DFT results

| Crystal | Space group | observed | Theory | V/N [Å3/atom] |
|---|---|---|---|---|
| lithium orthothiostannate | I222 | - | r2SCAN+rVV10 | 20.1 |
| SnTa3CsSb4 | P6/mmm | - | r2SCAN+rVV10 | 29.4 |
| ZnS | P42/mnm | ZnS (8-layer polytype, P63mc): volume = 19.71 Å³/atom (diffraction) | r2SCAN+rVV10 | 20.3 |
| AlBeIr2 | Fm-3m | - | r2SCAN | 12.2 |
| InSm7Tl8Se16 | C2/m | - | r2SCAN+rVV10 | 29.4 |
| Zn2Cu3S4 | Pm | - | PBEsol | 17.2 |
| Ni4Cs2As3P | P4mm | - | PBE | 22.9 |
| InLu3Se6 | Fdd2 | - | PBEsol | 26.1 |